DFT results

At the revTPSS level, the (100) surface of Ga4AlSb5 (space group Imm2) (8.7 Å film) shows a computed electronic band gap of 0.67 eV. Experimentally, Al0.2Ga0.8Sb (alloy, F-43m) has a band gap of 0.94 eV (300 K, cast ingot, p-type 8.6e17 to 2.8e18 cm-3, optical).
According to DFT-LDA, a sheet of SnHfO3 (space group R-3) (1 layer) has a computed electronic band gap of 3.35 eV.
According to WC, the (110) B2 cesium bromide surface (18.0 Å film) has a computed electronic band gap of 4.08 eV. Experimentally, bulk CsBr (Pm-3m) has a band gap of 7.3 eV.
According to RPBE+D3+SOC, a (0001) film of elemental silver (about 10 Å thick, with In for the outermost Ag) has a computed electronic band gap of 0.00 eV.
According to HSE06@PBE, the (11-20) CdMgSTe surface (space group P3m1) (4.3 Å film) has a computed electronic band gap of 3.49 eV.
At the GGA-PBEsol level, the (11-20) surface of BaPtSb (space group P-6m2) (11.3 Å film) shows a computed electronic band gap of 0.00 eV. As measured, bulk BaPtSb (P-6m2) has a band gap of 0 eV (a metal, no gap).
According to GGA-PBE, the (110) Mg2ZnPd surface (space group Fm-3m) (4.6 Å film) has a computed electronic band gap of 0.00 eV.
According to DFT-LDA, CdZn2Se3 (space group P3m1) has a computed electronic band gap of 0.44 eV.
According to GGA-PBE, Pt2CoNiGa3Al3 (space group Pm) has a computed electronic band gap of 0.00 eV.
At the HSE06@PBE level, a sheet of MoO3-II (space group P21/m) (2 layers) shows a computed electronic band gap of 3.28 eV. Experimentally, bulk MoO3 (Pnma) has a band gap of 2.9 eV (crystalline).
According to PBE0@PBE, In5GaAl4As2Sb8 (space group C2) has a computed electronic band gap of 1.38 eV.
According to HSE06@PBE, the (110) surface of NbNO (space group I41md) (5.6 Å film) has a computed electronic band gap of 3.33 eV. In experiments on NbNO (P21/c), the optical gap is 2.1 eV (at an unstated temperature, on a film).
According to HSE, K2AgAs (space group Cmcm) has a computed electronic band gap of 1.68 eV.
At the GGA-PBE level, SrPbO3 (space group Cmcm) shows a computed electronic band gap of 0.77 eV. In the lab, SrPbO3 (Pnma) shows a band gap of 1.76 eV (optical).
At the GGA-PBE level, the (10-11) lithium orthotellurate surface (space group R-3) (5.0 Å film) shows a computed electronic band gap of 2.65 eV.
At the PBE+D2 level, the (0001) δ-Al3Ni2 surface (space group P-3m1) (19.6 Å film) shows a computed electronic band gap of 0.00 eV.
At the GGA-PBEsol level, ZnCdMn4S8 (space group F-43m) shows a computed electronic band gap of 0.00 eV.
At the GGA-PBEsol level, TiMoCo2Si2 (space group Pmc21) shows a computed electronic band gap of 0.00 eV.
According to GW (G0W0@PBE), rock salt sodium bromide has a computed electronic band gap of 6.74 eV. In the lab, it shows a band gap of 7.7 eV (single crystal).
At the vdW-DF-cx level, the (100) surface of rutile CrO2 (space group P42/mnm) (6.7 Å film) shows a computed electronic band gap of 0.00 eV.
At the PBE0@PBE level, CdZn3S2Te2 (space group Cmm2) shows a computed electronic band gap of 2.14 eV.
According to r²SCAN, In3PAsSb (space group Imm2) (remark: doubtful: the gap is so narrow that the bands may be crossed or inverted) has a computed electronic band gap of 0.09 eV.
At the HSE06@PBE level, a sheet of BiSbS3 (space group Cm) (2 layers) shows a computed electronic band gap of 1.52 eV.
According to LAK, In3Al2GaN6 (space group P31m) has a computed electronic band gap of 1.64 eV.